DFT results

crystal & space group & case & functional & result & experiment \\
\hline
Sr2InGe2 & P4/mbm & - & PBEsol & electron-phonon-coupling-weighted log-average phonon energy 7.2 meV; London magnetic penetration depth of the defect-free crystal 84 nm; ξ$_{clean}$ 79 nm; Fermi-surface variation of the superconducting energy gap Δ 53 %; λ⟨ω²⟩ 98 meV² & - \\
thallous molybdate & No. 5 & - & HSE06 & computed E$_g$ (direct) 4.07 eV & - \\
titanium nitride fluoride & No. 74 & - & r2SCAN+rVV10 & volume 12.4 Å^3/atom & - \\
LiHgBS3 & Cc & - & HSE06 & computed E$_{gap}$ 3.63 eV & - \\
Al$_2$SrP$_2$ & No. 194 & - & r2SCAN+rVV10, averaged at 300 K & average effective mass of holes 0.24 m_0 & - \\
GaZnLi$_2$ & No. 216 & - & r2SCAN+rVV10 & E$_f$ -0.32 eV/atom & - \\
xenon(II) chloride & No. 72 & - & r2SCAN+D3 & highest Γ-point phonon frequency without LO–TO splitting 495 cm-1; position of the strongest Raman peak 495 cm-1; Raman efficiency of the most intense line above 50 cm⁻¹ 3214.6 10⁻⁹ per cm and steradian; integrated intensity of the strongest Raman peak relative to the total above 50 cm⁻¹ (LO modes excluded) 57 %; total Raman scattering efficiency above 50 cm⁻¹ (excluding LO modes) 5621.8 10⁻⁹ per cm and steradian & - \\
ZrP$_2$S$_6$ & No. 84 & - & the Bethe-Salpeter equation (on r2SCAN's bands) & S$_1$ exciton binding energy (BSE) 0.314 eV; energy separation from S$_1$ to the first bright excitonic state 0.000 meV; exciton singlet–triplet splitting 96.3 meV & - \\
PbZrO3 & Pnma & - & r2SCAN+rVV10 & E$_f$ -2.75 eV/atom & - \\
CuKCO$_3$ & No. 11 & - & r2SCAN+rVV10 & computed E$_P$ at the smallest direct gap 0.00 eV & - \\
Na$_4$Sn$_4$C$_6$O$_{12}$F$_6$ & No. 2 & - & r2SCAN with independent particles and HSE06's gap & IPA optical dielectric constant 3.15; ν$_d$ 18.6; polarization-dependent absorption edge shift 0.50 eV; α(589 nm) 0.00 per μm & - \\
CoTa & No. 51 & - & PBE & net magnetic moment μ 0.00 Bohr magnetons per atom & - \\
CuSrLiI$_4$ & No. 62 & - & r2SCAN+rVV10 & computed E$_{gap}$ 3.04 eV & - \\
PrB$_4$C$_2$ & No. 139 & - & r2SCAN & incompressibility 229 GPa & - \\
MoO$_3$·H$_2$O & No. 2 & - & HSE06 & computed E$_g$ (direct) 4.75 eV & - \\
PdBa$_2$ & No. 166 & - & phonons alone in r2SCAN, at 300 K & r2SCAN electron mean free path at 300 K 17.7 nm & - \\
Nb$_2$Zr & No. 227 & - & r2SCAN & E$_f$ 0.06 eV/atom & - \\
Pt$_3$Li$_5$Sb$_3$ & No. 119 & wavelength: 633, thickness: 10 & PBEsol, for the best-conducting or the mean polarisation & lowest plasmon resonance energy (max-conductivity or avg. polarization) 2.32 eV & - \\
ice XIc (dihydrogen monoxide) & - & - & r2SCAN+rVV10, at 0 K, by one route & spontaneous polarisation 45.5 μC cm⁻² & - \\
Sn$_2$Al$_3$Zn$_3$Li$_{12}$ & No. 160 & - & r2SCAN & energy relative to competing phases 38 meV atom⁻¹; atomisation energy per atom 2.31 eV/atom; DOS at the Fermi level 0.25 per eV per atom & - \\
lead hafnium oxide & No. 161 & - & HSE06 & net magnetic moment μ 0.00 Bohr magnetons per atom & - \\
γ′-GaSe & R-3m & - & optB88-vdW & volume 25.6 Å^3/atom & GaSe (P63/mmc): volume = 24.24 Å³/atom (diffraction) \\
Bi$_2$Ni & No. 12 & - & r2SCAN & volume 24.1 Å^3/atom & - \\
CdLa$_3$N & No. 221 & - & r2SCAN+rVV10 & computed E$_{gap}$ 0.00 eV & - \\